First-principles data

At the PBE level, ordered Ta₀.₅Nb₀.₅As₀.₂₅P₀.₇₅ [Cm] shows a formation energy from the elements of -0.89 eV per atom.
According to MACE-MPA-0 (machine-learned potential), hexagonal ReB2 [P63/mmc] has a formation energy from the elements of -0.44 eV per atom.
At the PBE+rVV10L level, TiSn3S4Se4 [R3m] (remark: doubtful: it includes the strain energy of another functional's geometry) shows a formation energy from the elements of -0.57 eV per atom.
At the PBE+D3(BJ) level, ordered InAs₀.₅Sb₀.₅ [P3m1] (remark: doubtful: it includes the strain energy of another functional's geometry) shows a formation energy from the elements of -0.07 eV per atom.
At the PW91 level, Tl4Br3Cl [Pm-3m] shows a formation energy from the elements of -1.18 eV per atom.
At the WC level, LiLaSnP₂ [Pmmm] (remark: doubtful: it includes the strain energy of another functional's geometry) shows a formation energy from the elements of -0.79 eV per atom.
According to MACE-MPA-0+D3(BJ) (machine-learned potential), ordered In₀.₅Al₁.₂₅Ga₀.₂₅O₃ [P1] has a formation energy from the elements of -2.68 eV per atom.
At the PBE level, CsNaCl2 [R-3m] shows a formation energy from the elements of -1.85 eV per atom.
At the MACE-MPA-0 (machine-learned potential) level, HfTiC2 [P4/mmm] shows a formation energy from the elements of -0.89 eV per atom.
At the PBEsol+D3(BJ) level, spinel ZnIn₂S₄ shows a formation energy from the elements of -0.77 eV per atom.
According to LDA, a freestanding sheet of HfTaSe₄ [P2/m] (layer count 1) (remark: doubtful: it includes the strain energy of another functional's geometry) has a formation energy from the elements of -0.98 eV per atom.
At the PET-OMAD-S (machine-learned potential) level, In₂Ga₄P₅As [Pm] shows a formation energy from the elements of -0.30 eV per atom.
According to PET-MAD-S 1.6 (machine-learned potential), ordered PdSbTe₀.₇₅Se₀.₂₅ [R3] has a formation energy from the elements of -0.38 eV per atom.
At the r2SCAN+D4 level, brucite MgH2O2 [P-3m1] (remark: doubtful: it includes the strain energy of another functional's geometry) shows a formation energy from the elements of -1.93 eV per atom. In experiments on it, the formation enthalpy is -924.3 kJ/mol (at 298 K).
According to rev-vdW-DF2, SnGeSeTe [Pmn21] has a formation energy from the elements of -0.23 eV per atom.
According to PBE, Ti₃SnO₈ [R-3] (remark: doubtful: it includes the strain energy of another functional's geometry) has a formation energy from the elements of -2.46 eV per atom.
According to revPBE, ordered Sn₀.₂₅Ge₀.₃₇₅Si₀.₃₇₅ [Cm] (remark: doubtful: it includes the strain energy of another functional's geometry) has a formation energy from the elements of 0.13 eV per atom.
According to PET-OMAD-S (machine-learned potential), CsGeBr₃ [I4/mcm] has a formation energy from the elements of -1.24 eV per atom.
At the SCAN level, YSc₄AlN₆ [C2/m] (remark: doubtful: it includes the strain energy of another functional's geometry) shows a formation energy from the elements of -1.95 eV per atom.
At the PBEsol level, In₂GaSb₂Bi [Imm2] shows a formation energy from the elements of -0.03 eV per atom.
At the MS2 level, ordered Hf₀.₄Zr₀.₂Ti₀.₄N [Imm2] (remark: doubtful: it includes the strain energy of another functional's geometry) shows a formation energy from the elements of -1.82 eV per atom.
According to PBE, Sr2HfPbO6 [P4/mmm] (remark: doubtful: it includes the strain energy of another functional's geometry) has a formation energy from the elements of -2.46 eV per atom.
At the WC level, Fe3NiP2 [Pmn21] (remark: doubtful: it includes the strain energy of another functional's geometry) shows a formation energy from the elements of -0.54 eV per atom.
According to PBE, ordered Ga₀.₂Al₀.₈As [Imm2] has a formation energy from the elements of -0.46 eV per atom.
According to LDA, Hf₄Zr₃ScSi₄Ge₄ [Cm] (remark: doubtful: it includes the strain energy of another functional's geometry) has a formation energy from the elements of -0.89 eV per atom.
At the LAK level, ordered Al₀.₅Ga₀.₅P₀.₅As₀.₅ [Pmc2₁] (remark: doubtful: it includes the strain energy of another functional's geometry) shows a formation energy from the elements of -0.58 eV per atom.
At the r2SCAN level, PtCu [C2/m] shows a formation energy from the elements of -0.14 eV per atom.
At the r2SCAN level, ordered Zn₀.₇₅Cd₀.₂₅O [P-43m] (remark: doubtful: it includes the strain energy of another functional's geometry) shows a formation energy from the elements of -1.47 eV per atom.
According to PBE+rVV10L, CoSi [Pnma] has a formation energy from the elements of -0.55 eV per atom. When CoSi (P213) is measured, the formation enthalpy is -100 kJ/mol (298 K).
At the r2SCAN level, Ni₆Sn₂BiSb [Pmm2] (remark: doubtful: it includes the strain energy of another functional's geometry) shows a formation energy from the elements of -0.04 eV per atom.
According to PBEsol, Cu₃Sn [P6₃/mmc] has a formation energy from the elements of -0.02 eV per atom. Measurements on Cu3Sn (orthorhombic Cu3Ti type, Pmmn) find a formation enthalpy of -32.8 kJ/mol.
According to SevenNet-0 (machine-learned potential), BeAl2Ni3 [P-3m1] has a formation energy from the elements of -0.59 eV per atom.